We ran PBEsol on the (110) surface of MgTaIr2 (space group P4/mmm) (4.2 Å film) and found that its electron work function is 4.40 eV.
We ran r2SCAN on tetragonal Hf4IrAu (space group P4/mmm) and found that its enthalpy of formation is -0.58 eV/atom.
We ran PBEsol on a Fe_Si center in hexagonal pentatitanium trisilicide (1 of 12 replaced) and found that its substitution energy is 2.27 eV.
When Co substituting for Ni in FeNiSe4 (space group C2/m) (1 in 6) is calculated with r2SCAN+rVV10, the density of states within about 0.4 eV of the Fermi energy is 0.516 states/eV per atom, the spin polarization near the Fermi level is -13.25 %, the net spin magnetic moment per cell is 13.07 Bohr magnetons and the maximum local spin moment is 2.456 Bohr magnetons.
Measurements on Ni3Sn (Pm-3m) find a = 3.735 Å (diffraction). We ran PBEsol on L12 Ni3Sn (space group Pm-3m) and found that its lattice parameter a is 3.678 angstrom.
When a neutral V_O center (site 2 of 2) in monoclinic ZnC4H4O4 (space group C2) (52 atoms per supercell) is calculated with RS-DDH, the computed largest spacing between adjacent energy levels near the Fermi level is 6.948 eV and the computed HOMO-LUMO energy gap ΔEHL is 6.948 eV.
When the tetragonal cobalt digermanide(101) surface (space group I4/mcm) (film 3.8 angstroms in thickness) is calculated with HSE06, the density of states within about 0.2 eV of the Fermi energy is 0.474 states/eV per atom.
Measurements on Ti (phase not stated) find a mean surface energy of 1.7 J/m² (high temperature, printed temperature unit doubtful). When the hexagonal titanium(10-11) surface (space group P6/mmm) (film 6.8 angstroms in thickness) is calculated with HSE06 (remark: doubtful: it includes the strain energy of another functional's geometry), the surface energy is 2.30 J/m^2.
When the cubic TiMnIrZn(110) surface (space group F-43m) (film 6.3 angstroms in thickness) is calculated with MACE-MPA-0 (machine-learned potential), the surface energy is 1.85 J/m^2.
We ran optB86b-vdW on a (001) film of TiTaSn (about 7 Å thick, with Sb for the outermost Sn) and found that its electron work function is 3.65 eV.
When triclinic Pt4CoNi3Ga4 (space group P-1) is calculated with HSE06, the density of states within about 0.4 eV of the Fermi energy is 0.250 states/eV per atom, the spin polarization near the Fermi level is -0.89 % and the maximum local spin moment is 2.218 Bohr magnetons.
When orthorhombic VCu3O6 (space group Cmc21) is calculated with r2SCAN, the enthalpy of formation is -1.29 eV/atom.
We ran GAM on an In_Ag center in hexagonal close-packed silver (1 of 36 replaced) (remark: doubtful) and found that its density of states within about 0.4 eV of the Fermi energy is 0.236 states/eV per atom.
We ran PBEsol on monoclinic CsLiCuAgBr4 (space group C2) and found that its mean electronic dielectric constant ε∞ is 3.479 and its directionally averaged long-wavelength refractive index is 1.865.
We ran HSE12s on a Mo_Mn center in tetragonal MnAgIn2Te4 (space group I-42m) (1 of 4 replaced) and found that its net spin magnetic moment per cell is 17.76 Bohr magnetons and its maximum local spin moment is 4.669 Bohr magnetons.
We ran HSE06 on the rhombohedral Mg2Hf2Pt3(10-11) surface (space group R-3m) (film 3.9 angstroms in thickness) and found that its density of states within about 0.2 eV of the Fermi energy is 0.298 states/eV per atom.
We ran BEEF-vdW on Fe substituting for Pt in La3IrPt (space group C2/m) (1 in 6) (remark: doubtful: it includes the strain energy of another functional's geometry) and found that its substitution energy is 3.04 eV.
We ran PBEsol on Na3Li3Zn2NiO6 (space group P31m) and found that its density of states within about 0.4 eV of the Fermi energy is 0.256 states/eV per atom, its spin polarization near the Fermi level is -99.64 %, its maximum local spin moment is 1.442 Bohr magnetons and its ΔE_mix vs. P3m1 NaLiZnO2 and P3m1 NaLiNiO2 is 31.20 meV per atom.
When the tetragonal Ti2PdZn(100) surface (space group I4/mmm) (film 5.8 angstroms in thickness) is calculated with PET-MAD-S 1.6 (machine-learned potential), the surface energy is 1.89 J/m^2.
We ran SevenNet-0 (machine-learned potential) on tetragonal CeNiSb2 (space group P4/nmm) and found that its volume per atom is 23.0 Å^3/atom.
We ran LDA on a P_Ge center in triclinic GeBiTe3 (space group P-1) (1 of 6 replaced) (remark: doubtful: it includes the strain energy of another functional's geometry) and found that its substitution energy is 0.59 eV.
We ran vdW-DF-C09 on a (001) film of Ti2Co7 (about 12 Å thick, with Ir for the outermost Co) and found that its electron work function is 5.06 eV.
When the monoclinic Co2PtNi3Al6(100) surface (space group P2/m) (film 6.1 angstroms in thickness) is calculated with r2SCAN, the computed E_gap is 0.00 eV.
We ran r2SCAN on the orthorhombic LiRuO3(001) surface (space group Pnma) (film 7.5 angstroms in thickness) and found that its density of states within about 0.2 eV of the Fermi energy is 0.329 states/eV per atom.